Computed values

r2SCAN+rVV10 predicts that C3 Nb2 Zr2 [No. 12] has a modulus of rigidity of 143 GPa and an E-modulus of 350 GPa.
isotropic Eliashberg theory in r2SCAN gives C1 Ni1 Zr3 [No. 63] an isotropic Eliashberg T$_{c}$ (r2SCAN, SOC-corrected where applicable) of 0.0 K.
r2SCAN gives the B1 Ni1 Rh1(011) surface [No. 62] (spin polarisation off) an electron work function of 5.03 eV.
r2SCAN predicts that Ag2TiO3 [C2/c] has an average volume per atom of 13.3 Å3/atom. As measured, Ag2TiO3 (C2/c) has a volume of 13.18 Å³/atom (diffraction).